Sr₂FeN₂ (No. 139)
functional: r²SCAN
largest atomic magnetic moment: 2.95 μB
saturation magnetization: 0.50 T

CrTa2O6 (P21/c), transition: Néel
functional: r2SCAN+U fit to orders
molecular-field Néel point (fit to ordered spin states): 36 K
Weiss temperature θ from a fit to spin-configuration energies: 13 K
spin-wave bandwidth (total-energy mapping method): 7 meV
spin-wave velocity (total-energy mapping): 1.6 km s⁻¹
measured: Curie-Weiss temperature -30 K (from the magnetic susceptibility, on a powder)

Rb2AgCl4 (P4/mmm)
functional: r2SCAN+rVV10
crystallographic density Dx: 3.09 g/cm3
energy relative to competing phases: 49 meV atom⁻¹
E_coh per atom: 3.02 eV per atom

LiCu2O3 (Immm)
functional: r²SCAN
crystallographic density Dx: 5.77 g/cm3
E_coh per atom: 4.06 eV per atom

MgZnTe₂ (No. 122)
functional: HSE06
computed band gap Eg: 2.7 eV

FeSn2 (I4/mcm)
functional: PBE
largest atomic magnetic moment: 1.93 μB
saturation magnetization: 0.00 T
magnitude of the spin polarisation P at the Fermi energy: 0.0 %
lowest energy among non-FM spin configurations, referenced to FM: -41 meV per magnetic atom
measured: ordered moment 1.6 μB (tetragonal, for Fe, neutron diffraction)

Ni₂MnCl₆ (No. 58)
functional: r2SCAN+U+rVV10
max. AM spin splitting: 0.30 eV
average altermagnetic spin splitting: 0.050 eV
energy of the lowest non-altermagnetic order relative to the lowest altermagnetic order: 13.5 meV per magnetic atom

Ca₃VN₃ (No. 176)
functional: r2SCAN+rVV10
formation energy per atom: -1.3 eV per atom